formula & symmetry & case & method & result & expt. \\
\hline
Zn$_3$CSe & #47 & - & DFT-LDA & length of lattice vector a 3.431 angstrom; cell parameter along the b axis 3.789 angstrom; lattice constant c 5.854 angstrom; density 6.266 g cm⁻³; mean NN distance 2.119 angstrom & - \\
W2N & P-31m & +2% biaxial strain in the (0001) plane & GGA-PBE & length of lattice vector a 5.285 angstrom; lattice constant c 4.714 angstrom; density 16.68 g cm⁻³; mean NN distance 2.093 angstrom; shortest W–X distance (X in the first shell) 2.079 angstrom; distance from W to its farthest first-shell neighbor 2.139 angstrom & unstrained W2N (cubic, Fm-3m): density 17.7 g/cm³ \\
LuYLa$_2$O$_6$ & #156 & - & GGA-PBE & length of lattice vector a 3.794 angstrom; lattice constant c 11.94 angstrom; density 7.115 g cm⁻³; mean NN distance 2.337 angstrom; shortest La–X distance (X in the first shell) 2.302 angstrom; distance from La to its farthest first-shell neighbor 2.731 angstrom & - \\
AuNi & #12 & -1% (100) biaxial strain & GGA-PBEsol & length of lattice vector a 9.332 angstrom; cell parameter along the b axis 2.738 angstrom; lattice constant c 4.437 angstrom; density 15.68 g cm⁻³; mean NN distance 2.524 angstrom; shortest Ni–X distance (X in the first shell) 2.444 angstrom & - \\
CoNi3Si8 & P4/mmm & -1% biaxial strain in the (001) plane & GGA-PBE & length of lattice vector a 3.796 angstrom; lattice constant c 10.92 angstrom; density 4.850 g cm⁻³; mean NN distance 2.323 angstrom; shortest Co–X distance (X in the first shell) 2.317 angstrom; distance from Co to its farthest first-shell neighbor 2.317 angstrom & - \\
SnSi$_3$Ge$_4$ & #156 & - & GGA-PBE & length of lattice vector a 4.050 angstrom; lattice constant c 13.40 angstrom; density 4.305 g cm⁻³; mean NN distance 2.456 angstrom & - \\
Sn2Si7C & P1 & +1.2% biaxial strain in the (001) plane & r²SCAN & length of lattice vector a 3.868 angstrom; cell parameter along the b axis 5.511 angstrom; lattice constant c 10.18 angstrom; density 3.612 g cm⁻³; mean NN distance 2.247 angstrom; shortest Si–X distance (X in the first shell) 1.921 angstrom & - \\
GeSnO$_3$ & #38 & - & GGA-PBE & length of lattice vector a 4.015 angstrom; cell parameter along the b axis 5.831 angstrom; lattice constant c 5.936 angstrom; density 5.720 g cm⁻³; mean NN distance 1.985 angstrom & - \\
CrMn2GaN & Pmm2 & - & DFT-LDA & length of lattice vector a 3.696 angstrom; cell parameter along the b axis 3.715 angstrom; lattice constant c 7.435 angstrom; density 7.990 g cm⁻³; mean NN distance 2.003 angstrom & - \\
9R Li & - & under uniaxial strain of +1% in the [0001] direction & GGA-PBEsol & length of lattice vector a 3.032 angstrom; lattice constant c 22.83 angstrom; density 0.571 g cm⁻³; mean NN distance 3.032 angstrom; shortest Li–X distance (X in the first shell) 3.032 angstrom; distance from Li to its farthest first-shell neighbor 3.082 angstrom & unstrained Li (9-layer polytype, R-3m): a = 3.101, c = 22.765 Å (polycrystal, 20 K, neutron powder diffraction by Berliner et al.); unstrained Li (Im-3m): density 0.534 g/cm³ (at STP) \\
MgSr$_2$BaGe$_2$O$_8$ & #164 & -1.5% (0001) biaxial strain & GGA-PBE & length of lattice vector a 5.599 angstrom; lattice constant c 7.230 angstrom; density 5.162 g cm⁻³; mean NN distance 1.948 angstrom; shortest Ba–X distance (X in the first shell) 2.847 angstrom; distance from Ba to its farthest first-shell neighbor 2.847 angstrom & - \\
delta-MoN & #186 & - & GGA-PBE & length of lattice vector a 5.753 angstrom; lattice constant c 5.661 angstrom; density 9.002 g cm⁻³; mean NN distance 2.148 angstrom; shortest Mo–X distance (X in the first shell) 2.133 angstrom; distance from Mo to its farthest first-shell neighbor 2.229 angstrom & a = 5.725, c = 5.608 Å (hexagonal, N superlattice); MoN (hexagonal): density 9.18 g/cm³ (theoretical density) \\
Ta$_2$O$_5$ & #65 & under uniaxial strain of +3% in the [100] direction & GGA-PBEsol & length of lattice vector a 3.961 angstrom; cell parameter along the b axis 12.82 angstrom; lattice constant c 3.861 angstrom; density 7.484 g cm⁻³; mean NN distance 1.947 angstrom; shortest O–X distance (X in the first shell) 1.904 angstrom & unstrained Ta2O5 (phase not stated): density 8.2 g/cm³ (printed as specific gravity) \\
orthorhombic tridymite (SiO$_2$) & #20 & under uniaxial strain of +0.75% in the [100] direction & GGA-PBE & length of lattice vector a 5.064 angstrom; cell parameter along the b axis 8.905 angstrom; lattice constant c 8.422 angstrom; density 2.102 g cm⁻³; mean NN distance 1.631 angstrom; shortest Si–X distance (X in the first shell) 1.625 angstrom & SiO2 (C2221): a = 5.034, b = 8.755, c = 8.212 Å (diffraction, on the paper's own axes); unstrained SiO2 (α-tridymite, C2221): density 2.26 g/cm³ \\
Ti2SiGe & P-6m2 & -2% biaxial strain in the (11-20) plane & GGA-PBEsol & length of lattice vector a 3.454 angstrom; lattice constant c 6.337 angstrom; density 4.855 g cm⁻³; mean NN distance 2.551 angstrom; shortest Ti–X distance (X in the first shell) 2.541 angstrom; distance from Ti to its farthest first-shell neighbor 2.591 angstrom & - \\
CdMgGe$_2$O$_4$ & #99 & - & rev-vdW-DF2 & length of lattice vector a 3.101 angstrom; lattice constant c 10.70 angstrom; density 5.588 g cm⁻³; mean NN distance 2.104 angstrom & - \\
SnSi$_3$C$_2$Ge$_2$ & #35 & external pressure of 5 GPa & r²SCAN & length of lattice vector a 6.241 angstrom; cell parameter along the b axis 7.646 angstrom; lattice constant c 5.232 angstrom; density 4.952 g cm⁻³; mean NN distance 2.056 angstrom & - \\
Sn$_2$RbCsCl$_6$ & #123 & - & GGA-PBEsol & length of lattice vector a 5.495 angstrom; lattice constant c 11.00 angstrom; density 3.342 g cm⁻³; mean NN distance 2.970 angstrom & - \\
CuPt-ordered Ga$_2$AsSb & #160 & external pressure of 3 GPa & GGA-PBE & length of lattice vector a 4.168 angstrom; lattice constant c 20.44 angstrom; density 5.445 g cm⁻³; mean NN distance 2.508 angstrom; shortest Ga–X distance (X in the first shell) 2.460 angstrom; distance from Ga to its farthest first-shell neighbor 2.640 angstrom & - \\
AuLuH$_2$F$_2$ & #160 & - & PBE+D3(BJ) & length of lattice vector a 3.449 angstrom; lattice constant c 25.50 angstrom; density 7.812 g cm⁻³ & - \\
GaIn$_5$N$_6$ & #157 & - & r²SCAN & length of lattice vector a 6.038 angstrom; lattice constant c 5.626 angstrom; density 6.805 g cm⁻³; mean NN distance 2.070 angstrom & - \\
SiGe & P3m1 & +1.5% biaxial strain in the (11-20) plane & GGA-PBEsol & length of lattice vector a 3.971 angstrom; lattice constant c 19.50 angstrom; density 3.811 g cm⁻³; mean NN distance 2.403 angstrom; shortest Si–X distance (X in the first shell) 2.369 angstrom; distance from Si to its farthest first-shell neighbor 2.436 angstrom & - \\
AlZr$_2$ & #140 & +0.8% (001) biaxial strain & GGA-PBEsol & length of lattice vector a 6.840 angstrom; lattice constant c 5.262 angstrom; density 5.650 g cm⁻³; mean NN distance 2.820 angstrom; shortest Zr–X distance (X in the first shell) 2.915 angstrom; distance from Zr to its farthest first-shell neighbor 3.678 angstrom & unstrained AlZr2 (I4/mcm): a = 6.854, c = 5.501 Å (powder, X-ray diffraction); unstrained AlZr2 (phase not stated): density 5.654 g/cm³ (X-ray density) \\
Ti$_4$HfSe$_{10}$ & #164 & +0.75% (0001) biaxial strain & PBE+D3(BJ) & length of lattice vector a 3.561 angstrom; lattice constant c 29.31 angstrom; density 5.984 g cm⁻³; mean NN distance 2.573 angstrom; shortest Hf–X distance (X in the first shell) 2.638 angstrom; distance from Hf to its farthest first-shell neighbor 2.638 angstrom & - \\
GeSb$_2$Te$_4$ & #166 & -0.5% (0001) biaxial strain & GGA-PBEsol & length of lattice vector a 4.225 angstrom; lattice constant c 39.04 angstrom; density 6.823 g cm⁻³; mean NN distance 2.978 angstrom; shortest Te–X distance (X in the first shell) 2.927 angstrom; distance from Te to its farthest first-shell neighbor 3.242 angstrom & unstrained GeSb2Te4 (21-layer polytype, R-3m): a = 4.252, c = 41.13 Å (powder, X-ray diffraction); unstrained GeSb2Te4 (stable, layered, R-3m): density 6.467 g/cm³ (calculated from lattice parameters) \\
RuTiCN & P63mc & at 6 GPa & r²SCAN & length of lattice vector a 2.929 angstrom; lattice constant c 11.04 angstrom; density 7.083 g cm⁻³; mean NN distance 1.990 angstrom; shortest C–X distance (X in the first shell) 2.023 angstrom; distance from C to its farthest first-shell neighbor 2.298 angstrom & - \\
CaBe2Ge2-type Ir$_2$LaSi$_2$ & - & under uniaxial strain of +2% in the [001] direction & GGA-PBEsol & length of lattice vector a 4.148 angstrom; lattice constant c 10.12 angstrom; density 11.06 g cm⁻³; mean NN distance 2.585 angstrom; shortest La–X distance (X in the first shell) 3.162 angstrom; distance from La to its farthest first-shell neighbor 3.317 angstrom & unstrained Ir2LaSi2 (P4/nmm): a = 4.187, c = 9.938 Å (powder XRD) \\
AlCd$_3$Ni$_3$As & #25 & external pressure of 5 GPa & GGA-PBEsol & length of lattice vector a 3.525 angstrom; cell parameter along the b axis 8.165 angstrom; lattice constant c 4.085 angstrom; density 8.691 g cm⁻³; mean NN distance 2.555 angstrom; shortest Ni–X distance (X in the first shell) 2.494 angstrom & - \\
Sn2Ge3 & R-3m & +1.6% biaxial strain in the (0001) plane & GGA-PBE & length of lattice vector a 4.403 angstrom; lattice constant c 52.73 angstrom; density 5.124 g cm⁻³; mean NN distance 2.617 angstrom; shortest Sn–X distance (X in the first shell) 2.691 angstrom; distance from Sn to its farthest first-shell neighbor 2.883 angstrom & - \\
B-Nb$_2$O$_5$ & #15 & under uniaxial strain of -1% in the [010] direction & GGA-PBE & length of lattice vector a 12.91 angstrom; cell parameter along the b axis 4.892 angstrom; lattice constant c 5.654 angstrom; density 5.091 g cm⁻³; mean NN distance 1.864 angstrom; shortest Nb–X distance (X in the first shell) 1.807 angstrom & Nb2O5 (C2/c): a = 12.73 Å (crystal structure determination, on the paper's own axes); unstrained Nb2O5 (B, C2/c): density 5.29 g/cm³ (X-ray) \\
Pb2BiTaO6 & Amm2 & +2.4% biaxial strain in the (001) plane & GGA-PBE & length of lattice vector a 8.305 angstrom; cell parameter along the b axis 6.547 angstrom; lattice constant c 6.596 angstrom; density 8.338 g cm⁻³; mean NN distance 2.094 angstrom; shortest Ta–X distance (X in the first shell) 1.846 angstrom & - \\
Hf2TiO6 & Immm & at 2 GPa & GGA-PBEsol & length of lattice vector a 3.517 angstrom; cell parameter along the b axis 4.950 angstrom; lattice constant c 10.44 angstrom; density 9.148 g cm⁻³; mean NN distance 2.108 angstrom; shortest Ti–X distance (X in the first shell) 2.086 angstrom & - \\